Task: estimate the r2SCAN-L result for orthorhombic palladium disulfide (Pbca).
Answer: lattice parameter a 5.496 Å, unit-cell parameter b 5.589 Å and cell parameter along the c axis 7.946 Å
Experiment gives it a = 5.46, b = 5.541, c = 7.531 Å (powder, on the paper's own axes).

Q: What does BLYP give for Heusler Pd2TiIn?
A: The lattice parameter a is 6.564 Å.
Experimentally, it has a = 6.365 Å.

Q: What does r2SCAN+rVV10 give for B20 manganese monosilicide?
A: The crystal cohesive energy is 4.51 eV/atom.

Q: What does PBE+D3 give for tarapacaite (potassium chromate)?
A: The lattice parameter a is 7.657 Å, the unit-cell parameter b is 5.905 Å and the cell parameter along the c axis is 10.400 Å.
In the lab, it shows a = 7.663, b = 5.922, c = 10.388 Å (diffraction, on the paper's own axes).

Task: estimate the hybrid DFT (HSE06) result for rhombohedral chromium tribromide.
Answer: frequency of the highest optical mode at Γ with LO–TO splitting 318 cm-1

Q: What does r2SCAN+D4 give for rhombohedral LaIr3 (R-3m)?
A: The net magnetic moment μ is 0.00 μB per atom.

Task: estimate the DFT (r2SCAN) result for A15 trichromium silicide.
Answer: single-crystal elastic constant C33 386 GPa, single-crystal elastic constant C44 150 GPa and single-crystal elastic constant C66 150 GPa
In the lab, Cr3Si (Pm-3n) shows a C44 of 128.7 GPa (single crystal, ultrasonic wave speeds).

Task: estimate the DFT (PBE) result for rhombohedral Li2WO4 (lithium tungstate) (R-3).
Answer: calculated band gap 5.13 eV
Experiment gives it an optical gap of 4.1 eV (direct-transition Tauc fit, Kubelka-Munk Tauc plot).

Task: estimate the r2SCAN+D3 result for rock-salt CaS (Fm-3m).
Answer: mean atomic volume 22.7 Å^3/atom
Experiment gives it a volume of 23.03 Å³/atom (diffraction).

Q: What does PBE0 give for K3B6O10Cl (R3m)?
A: The lattice parameter a is 10.070 Å and the cell parameter along the c axis is 8.973 Å.
In experiments on it, a = 10.062, c = 8.836 Å (293 K, diffraction).

Q: What does RPA give for zincblende gallium phosphide (F-43m) (based on the r2SCAN crystal structure)?
A: The crystal cohesive energy is 3.56 eV/atom.
Experimentally, it has a cohesive energy of 3.677 eV per atom (sphalerite, atomization enthalpy at 298 K, emf).

Task: estimate the SCAN result for CeB4 (P4/mbm).
Answer: lattice parameter a 7.154 Å and cell parameter along the c axis 4.065 Å
As measured, it has a = 7.198, c = 4.085 Å (D1_e (ThB4 type)).

Q: What does vdW-DF3-opt2 give for Cu3Au-type Pd3Pb?
A: The lattice parameter a is 4.074 Å.
Measurements on it find a = 4.021 Å (Cu3Au type, alloy in Pd3Pb + Pd3Pb2 two-phase field, X-ray diffraction).

Q: What does revTPSS give for bütschliite K2Ca(CO3)2?
A: The shear modulus (isotropic average) is 22.6 GPa, the Young's modulus (isotropic average) is 57.2 GPa, the isotropic Poisson's ratio is 0.269, the single-crystal elastic constant C11 is 110 GPa, the single-crystal elastic constant C12 is 29.9 GPa and the single-crystal elastic constant C13 is 22.2 GPa.

Task: estimate the hybrid DFT (HSE06) result for wadeite-type potassium tetrasilicate.
Answer: calculated direct band gap 6.95 eV

Task: estimate the vdW-DF2 result for tetragonal KAg2SbS4 (I-42m).
Answer: lattice parameter a 7.083 Å and cell parameter along the c axis 9.001 Å
Experiment gives KAg2SbS4 (I-42m) a = 6.886, c = 8.438 Å (diffraction).

Q: What does r2SCAN+D4 give for inverse spinel nickel ferrite (Imma)?
A: The net magnetic moment μ is 0.29 μB per atom.
In the lab, NiFe2O4 (spinel, Fd-3m) shows a saturation moment per atom of 0.343 μB.

Q: What does B3LYP give for MgNb2O6 (Pbcn)?
A: The mean atomic volume is 11.6 Å^3/atom.
In experiments on it, the volume is 11.31 Å³/atom (diffraction).

Q: What does vdW-DF2 give for cubic PtAs2 (platinum diarsenide) (Pa-3)?
A: The bulk modulus B is 93 GPa.
Measurements on it find a bulk modulus of 224 GPa (cubic pyrite, powder, synchrotron X-ray diffraction in diamond anvil cell).

Q: What does hybrid DFT (HSE06) give for griceite (lithium fluoride) (remark: of the electrons alone, at long wavelengths)?
A: The RI is 1.40 and the linear birefringence is 0.000.
Experimentally, it has a refractive index of 1.392 (single crystal, visible).

Task: estimate the RPBE result for Gd3Ga5O12 (Ia-3d).
Answer: shear modulus (isotropic average) 72.6 GPa, Young's modulus (isotropic average) 185 GPa, isotropic Poisson's ratio 0.275, single-crystal elastic constant C11 226 GPa, single-crystal elastic constant C12 93.3 GPa and single-crystal elastic constant C13 93.3 GPa
In the lab, it shows a shear modulus of 88.3 GPa (garnet, 298 K, Hill average of single-crystal stiffnesses), a Young's modulus of 225 GPa (single crystal, undoped), a Poisson's ratio of 0.28 (garnet, single crystal), a C11 of 285 GPa (garnet, single crystal, 298 K) and a C12 of 116 GPa (garnet).

Task: estimate the r2SCAN+rVV10, corrected for spin-orbit coupling result for pseudo-hollandite TlCr5Se8.
Answer: formation energy from the elements -0.81 eV/atom

Task: estimate the PBE0 result for trigonal Mn2ZnAs2 (P-3m1) (based on the r2SCAN crystal structure).
Answer: calculated direct band gap 1.85 eV

Q: What does PBE+D3 give for HgCr2Se4 (Fd-3m) (remark: D3 may have made this false)?
A: The formation energy from the elements is -0.49 eV/atom.

Q: What does hybrid DFT (HSE06) give for calcite (calcium carbonate)?
A: The static dielectric constant is 7.8.
When CaCO3 (R-3c) is measured, the static permittivity is 8 (calcite, typical rounded value, at MHz to GHz).

Q: What does DD-r2SCANH with spin-orbit coupling give for triclinic LiSrAl3N4 (strontium lithium nitridoaluminate) (P-1) (based on the r2SCAN crystal structure)?
A: The calculated direct band gap is 5.21 eV.

Task: estimate the vdW-DF3-opt2 result for red bronze KMo3O9.
Answer: formation energy from the elements -2.17 eV/atom

Task: estimate the revPBE result for C14 ScMn2.
Answer: net magnetic moment μ 0.08 μB per atom

Task: estimate the B3LYP result for schafarzikite (FeSb2O4).
Answer: lattice parameter a 8.862 Å and cell parameter along the c axis 6.019 Å
As measured, it has a = 8.596, c = 5.91 Å (300 K, X-ray powder diffraction).

Q: What does vdW-DF2 give for BaCuSF (P4/nmm)?
A: The formation energy from the elements is -2.25 eV/atom.

Q: What does HSE06+D3 give for beta-Bi2Mo2O9 (remark: D3 may have made this false)?
A: The formation energy from the elements is -1.67 eV/atom.

Task: estimate the vdW-DF2 result for TiCoSn (F-43m).
Answer: formation energy from the elements -0.22 eV/atom